cubic perovskite BaFeO3
functional: rSCAN
magnetic moment: 0.80 μB/atom
experimental value: saturation moment per atom 0.7 μB (cubic perovskite, powder, in a saturating field, magnetisation)

CoZnSn2O6 [R3, no. 146]
functional: AM05
magnetic moment: 0.30 μB/atom

FeCuN [P4/nmm, no. 129]
functional: GGA-PBEsol
magnetic moment: 0.67 μB/atom

ordered Fe4CoSn0.5Ge0.5 [I4/mmm, no. 139]
functional: r2SCAN meta-GGA
magnetic moment: 2.07 μB/atom

L12 Ni3Co [Pm-3m, no. 221]
functional: GGA-PBEsol
magnetic moment: 0.91 μB/atom
experimental value: Co0.25Ni0.75 (alloy, fcc, Fm-3m): saturation moment per atom 0.876 μB (298 K)

NaMoTl2F6 [Fm-3m], +1% biaxial strain in the (111) plane
functional: r2SCAN+rVV10
magnetic moment: 0.30 μB/atom

Sc2TiGaO [P4/mmm, no. 123]
functional: DFT-LDA
magnetic moment: 0.00 μB/atom

Co3CuAl2 [P4mm, no. 99], under biaxial strain of +3% in the (001) plane
functional: r2SCAN meta-GGA
magnetic moment: 0.69 μB/atom